crystal, symmetry, case, functional, remark, result, measured
TiNI, -, "sheet, +4% uniaxial strain along a shortest lattice vector", PBEsol, -, in-plane transverse strain -1.228 %, -
SSe2TeZr2, No. 156, -, r2SCAN+D3(BJ), -, crystallographic density Dx 5.288 g/cm³; mean NN distance 2.698 Å; lattice constant a 3.714 Å; cell length c 26.29 Å; mean distance d_avg of the 6 nearest atoms from the Zr site 2.730 Å, -
LiNaNb2O6, No. 146, -, vdW-DF-C09, doubtful: it includes the strain energy of another functional's geometry, formation energy from the elements -2.73 eV per atom, -
beta-InSe, P63/mmc, -4.5% biaxial strain in the (0001) plane, PBE+D3(BJ), -, calculated band gap 1.11 eV, "InSe (P63/mmc): band gap 1.34 eV (as the energy of the lowest free exciton, at 17 K, by optical absorption, on a single crystal)"
GaAl2B2N5, Cm, +1% uniaxial strain along [001], PBEsol, -, me* 0.41 m0, -
MoSi2, No. 225, -, PBEsol, -, mean atomic volume 16.3 Å³/atom, MoSi2 (I4/mmm): volume 13.42 Å³/atom (diffraction)
AlInSe3, No. 12, -, SevenNet-0 (machine-learned potential), -, mean atomic volume 25.0 Å³/atom, -
Ag2Na, No. 227, 2.5 GPa, r²SCAN, -, mean density of states in a window of roughly ±0.2 eV centred on EF 0.261 states/eV per atom, -
Cd2SSe, R-3m, -, PBE, -, mean atomic volume 22.6 Å³/atom, -
HfSiTa, No. 153, -, PBEsol, -, mean density of states in a window of roughly ±0.2 eV centred on EF 0.689 states/eV per atom, -
GaLiO2, No. 141, -, PBEsol, -, ε(0) 20.8, GaLiO2 (Pna21): static permittivity 8.5 (for longitudinal-wave transducer element)
Cl6CsKSn, No. 129, -, LDA, doubtful, hole conductivity effective mass (directional harmonic mean) 1.573 m0, -
rocksalt OSr, -, -, MACE-MPA-0 (machine-learned potential), -, mean atomic volume 17.6 Å³/atom, volume 14.99 Å³/atom (diffraction)
Zr3NbN4, Cmmm, +2.25% shear strain between [001] and [010], PBEsol, -, wavenumber of the lowest-lying optical phonon at the Brillouin zone centre (negative if imaginary) 138.3 cm^-1, -
Bi2O6RuSc, No. 146, -, r²SCAN, -, total magnetic moment per atom 0.10 μB per atom, -
InBN2, P-6m2, -, LDA, -, formation energy from the elements 0.90 eV per atom, -
O3PbTi, No. 160, cell parameters taken from BaTiO3, GW (G0W0 from PBE), -, calculated band gap 4.20 eV, -
Mo5N8W3, No. 8, biaxially strained by -1% in the (001) plane, PBEsol, -, lattice constant a 9.751 Å; b lattice parameter 5.619 Å; cell length c 5.704 Å; crystallographic density Dx 12.15 g/cm³; mean NN distance 2.135 Å; shortest W nearest-neighbour distance 2.112 Å, -
Cd2HgMgS4, No. 8, -, PBEsol, -, calculated Eg^dir 1.083 eV, -
SSeZr, -, two-dimensional crystal, PBEsol, -, mean NN distance 2.583 Å; separation of the outermost nuclei along the surface normal 3.253 Å; lattice constant a 3.688 Å; b lattice parameter 19.14 Å; mean distance d_avg of the 6 nearest atoms from the Zr site 2.613 Å, -
Cs2S2Zn, No. 72, -, PET-OMat-S (machine-learned potential), -, mean atomic volume 33.4 Å³/atom, -
Ca2O6SnZr, No. 123, -, HSE06@PBE, -, calculated Eg^dir 5.545 eV, -
Janus SSeSn, No. 156, -, PBEsol+D3, -, mean atomic volume 23.5 Å³/atom, -
C2SiTi, No. 186, -, vdW-DF-cx, -, mean atomic volume 11.8 Å³/atom, -
VRuO3, R3c, -, r²SCAN, -, total magnetic moment per atom 0.20 μB per atom, -
CN2Ta2Ti, No. 6, -, MACE-MPA-0 (machine-learned potential), -, K0 244 GPa, -
I6K2Re, No. 225, -, HSE06@PBE, not the ground state, calculated band gap 1.98 eV, -
CoFe2Ni, No. 8, 2.5 GPa, PBE, -, longest center-to-vertex distance in the Ni coordination polyhedron 2.581 Å; relative volume change -1.283 %, -
AuPdSn2, No. 164, -, r2SCAN+rVV10, -, mean density of states in a window of roughly ±0.2 eV centred on EF 0.333 states/eV per atom; average Fermi velocity 10.35 10⁵ m/s, -
GaB3N2P2, Imm2, -0.8% biaxial strain in the (010) plane, PBE0, -, calculated band gap 2.74 eV, -
Cu2O3Sr, No. 65, -, r2SCAN+SOC, -, mean density of states in a window of roughly ±0.2 eV centred on EF 0.304 states/eV per atom, -
AlAuCs2I6, No. 123, -, r²SCAN, -, mean atomic volume 39.8 Å³/atom, -